DFT results

wurtzite ZnO (P63mc), +4.5% shear strain between [0001] and [11-20] | GLLB-SC | calculated minimum direct band gap: 2.283 eV; vs observed: unstrained ZnO (P63mc): band gap = 3.2 eV (300 K)
AlCoMn₂ (P4mm, tetragonal) | PBEsol+DMFT | largest paramagnetic-state d-shell local moment at long times: 3.395 μ_B | highest instantaneous on-site magnetic moment of the d electrons: 3.591 μ_B
NaS (P6̄m2, hexagonal) | DFT-HSE06 | mean atomic volume: 22.8 Å3/atom; vs observed: NaS (R-3m): volume = 26.23 Å³/atom (diffraction)
CuNiRhTa (I4̄m2, tetragonal) | DFT-HSE06 | mean atomic volume: 13.2 Å3/atom
β-Ga₂O₃ (C2/m, monoclinic), +1.2% (100) biaxial strain | DFT-r2SCAN (remark: without LO-TO splitting) | highest optical phonon frequency at Γ: 749 cm-1; vs observed: Ga2O3 (C2/m): highest zone-centre phonon = 767 cm⁻¹ (at room temperature, by Raman scattering, on a single crystal)
TiHgCu₂S₄ (I4̄2m, tetragonal) | PET-MAD-S 1.6 (machine-learned potential) | formation energy from the elements: -0.74 eV per atom
AlInAu₂S₂Se₂ (C2, monoclinic), -3% (010) biaxial strain | DFT-PBEsol | average high-frequency dielectric constant: 8.658 | n_avg (long-wavelength limit, mean over directions): 2.942
Al₇Ru (P1̄, triclinic) | PET-OMAD-S (machine-learned potential) | bulk modulus K: 105 GPa